rhombohedral NbMo intermetallic (R-3m)
functional: r2SCAN
mean atomic volume: 17.2 Å3/atom

orthorhombic tin silicide (Sn3Si5) (Pmm2)
functional: r2SCAN+SOC
mean atomic volume: 25.1 Å3/atom

hexagonal platinum digermanide (P6/mmm)
functional: PET-OMAD-S (machine-learned potential)
mean atomic volume: 16.7 Å3/atom
lab value: PtGe2 (Pnnm): volume = 17.39 Å³/atom (diffraction)

cubic manganese tin nitride (Mn3SnN) (Pm-3m)
functional: PBE
mean atomic volume: 11.6 Å3/atom

orthorhombic TiBaTe2H2 (Pmm2)
functional: PET-OMat-S (machine-learned potential)
mean atomic volume: 20.5 Å3/atom

trigonal Be3Cd3S5Se (P3m1), -1% [0001] uniaxial strain
functional: PBEsol
mean atomic volume: 19.6 Å3/atom

hexagonal Nb2Ta4C3N3 (P-62m)
functional: PBE+rVV10L
mean atomic volume: 11.2 Å3/atom

Sn2Se3Te (P3m1)
functional: PBE+D3(BJ)
mean atomic volume: 26.3 Å3/atom

tetragonal scandium gallium nitride (ScGaN2) (P4/mmm)
functional: LDA
mean atomic volume: 10.2 Å3/atom

SnSi11 (Pmm2)
functional: PBEsol
mean atomic volume: 21.1 Å3/atom

tetragonal niobium tungsten oxide (NbWO5) (I4mm), pressure: 4.5 GPa
functional: PBE
mean atomic volume: 18.0 Å3/atom

bcc molybdenum
functional: PBE
mean atomic volume: 15.9 Å3/atom
lab value: volume = 15.59 Å³/atom (diffraction)